Hg2Mg2S3Se (Cmm2, orthorhombic) / hybrid DFT (HSE06) / computed direct band gap 1.861 eV / directional harmonic mean hole mass ⟨1/mh*⟩⁻¹ 0.406 m_e
ilmenite SnZnO3, under uniaxial strain of -0.5% in the [0001] direction / PBE0@PBE / computed direct band gap 4.166 eV; vs experiment: unstrained SnZnO3 (R-3): optical gap = 3.7 eV (at an unstated temperature, by optical absorption)
Ge5SSe3Te (I4mm, tetragonal) / DFT (r2SCAN) / computed direct band gap 0.508 eV
Sn4Hg2S3Te3 (Pm) / HLE17 / computed direct band gap 1.162 eV